{"formula": "Bi2LaLi2Ag", "sg": "P-3m1", "xc": "PET-OMAD-S (machine-learned potential)", "remark": "without LO-TO splitting", "highest phonon wavenumber at q = 0 (without LO–TO splitting) [1/cm]": 306}
{"formula": "C6H4BCl3N2Se", "sg": "C2/m", "xc": "r2SCAN+D3(BJ)+SOC", "remark": "doubtful", "reciprocal of the direction-averaged inverse hole effective mass [m_0]": 2.422}
{"formula": "WTiNa2N4", "sg": "I-4", "xc": "PBEsol0+SOC", "calculated lowest direct bandgap [eV]": 4.276, "Hill-averaged shear modulus GH [GPa]": 39.46, "VRH Young's modulus [GPa]": 101.0, "C11 [GPa]": 136.3, "C12 [GPa]": 36.44, "C13 [GPa]": 60.71}
{"formula": "C10H24P2O4", "sg": "C2/m", "case": "uniaxially strained by +1% along [001]", "xc": "HSE06+D3(BJ)", "calculated bandgap energy [eV]": 4.9}
{"formula": "VMgO3", "sg": "Cmcm", "case": "(100) biaxial strain, ε = +2.4%", "xc": "HSE", "me* [m_0]": 2.03}
{"formula": "wurtzite MgS", "sg": "P63mc", "expt.": "MgS (Fm-3m): volume = 17.61 Å³/atom (diffraction)", "xc": "HSE", "cell volume per atom [Å3/atom]": 23}
{"formula": "NbSi4C5", "sg": "R3m", "xc": "GGA-PBEsol", "mass per unit volume [g cm⁻³]": 3.986, "mean nearest-neighbour distance [Å]": 1.910, "lattice parameter a [Å]": 3.118, "c-axis length [Å]": 39.38, "average Nb-site bond length (4 nearest neighbors) [Å]": 2.066}
{"formula": "CaFeSi2", "sg": "Cmcm", "case": "at 7.5 GPa", "xc": "r²SCAN", "net magnetization [μB per atom]": 0.0}
{"formula": "Bi2CN2O2", "sg": "P63/mmc", "xc": "GGA-PBEsol", "remark": "doubtful", "me* [m_0]": 0.66}
{"formula": "C22H25Br2NO2S2Sn", "sg": "P-1", "xc": "HSE06+D3(BJ)", "calculated bandgap energy [eV]": 2.5}
{"formula": "Al4CoCdO8", "sg": "F-43m", "case": "keeping the CoCuAl4O8 lattice", "xc": "r2SCAN+rVV10", "net magnetization [μB per atom]": 0.2}
{"formula": "Ni2Fe7", "sg": "P-3m1", "case": "(0001) biaxial strain, ε = +3.6%", "xc": "rVV10", "calculated bandgap energy [eV]": 0.0}